formula & symmetry & experimental value & functional & result \\
\hline
Cu3SnO5 & P212121 & - & r2SCAN+U & energy by which FM order is favored over the best competing order -9 meV per magnetic atom \\
antiperovskite Ca3SnO & Pm-3m & volume = 22.59 Å³/atom (diffraction) & AFQMC on the volume (with the RPA's size correction and r2SCAN's curve) & bulk modulus K calculated with AFQMC 59 GPa; AFQMC atomic volume 22.35 Å³ per atom \\
SrMnSiO5 & P63/mmc & - & r2SCAN+U & magnetic moment 0.00 μB per atom \\
ZrWS5 & Pc & - & r2SCAN+rVV10 & computed direct band gap 1.08 eV \\